{"compound": "LiCm(CN2)2", "space_group": "P21/m", "method": "hybrid DFT (HSE06)", "theoretical energy band gap [eV]": 4.37}
{"compound": "monoclinic MgY5", "space_group": "Cm, No. 8", "method": "DFT (r2SCAN)", "theoretical energy band gap [eV]": 0.00}
{"compound": "monoclinic Ga2RhSc8", "space_group": "C2/m, No. 12", "method": "DFT (r2SCAN)", "theoretical energy band gap [eV]": 0.00}
{"compound": "EuZn2Sb2", "space_group": "P-3m1", "method": "hybrid DFT (HSE06)", "theoretical energy band gap [eV]": 0.00, "observed": "band gap = 0.45 eV (295 K)"}
{"compound": "tetragonal Ge2Ni9Sn", "space_group": "P4/mmm, No. 123", "method": "hybrid DFT (HSE06)", "theoretical energy band gap [eV]": 0.00}
{"compound": "monoclinic Ge2PtTi2", "space_group": "C2/m, No. 12", "method": "hybrid DFT (HSE06)", "theoretical energy band gap [eV]": 0.00}
{"compound": "monoclinic MnPdTe4", "space_group": "P2/m, No. 10", "method": "hybrid DFT (HSE06)", "theoretical energy band gap [eV]": 0.00}
{"compound": "triclinic C10H11Br3N4NiO", "space_group": "P-1, No. 2", "method": "hybrid DFT (HSE06)", "theoretical energy band gap [eV]": 3.69}
{"compound": "C6H6F4N4O8", "space_group": "P21/c", "method": "hybrid DFT (HSE06)", "theoretical energy band gap [eV]": 5.88}
{"compound": "triclinic Mg2Nb2O7", "space_group": "P-1, No. 2", "method": "hybrid DFT (HSE06)", "theoretical energy band gap [eV]": 5.00}
{"compound": "alpha-dicobalt silicate", "method": "hybrid DFT (HSE06)", "theoretical energy band gap [eV]": 4.14}
{"compound": "monoclinic B4H16KYb", "space_group": "C2/c, No. 15", "method": "hybrid DFT (HSE06)", "theoretical energy band gap [eV]": 4.36}
{"compound": "triclinic CuC4NH3I", "space_group": "P-1, No. 2", "method": "hybrid DFT (HSE06)", "theoretical energy band gap [eV]": 1.89, "observed": "band gap = 2.28 eV (powder, diffuse reflectance)"}
{"compound": "monoclinic AlLa2Mg3Ni2", "space_group": "Cm, No. 8", "method": "DFT (r2SCAN)", "theoretical energy band gap [eV]": 0.00}
{"compound": "orthorhombic IrN4Ti6", "space_group": "Cmcm, No. 63", "method": "hybrid DFT (HSE06)", "theoretical energy band gap [eV]": 0.00}
{"compound": "monoclinic F8InNa2Zn", "space_group": "P2/m, No. 10", "method": "DFT (r2SCAN)", "theoretical energy band gap [eV]": 0.60}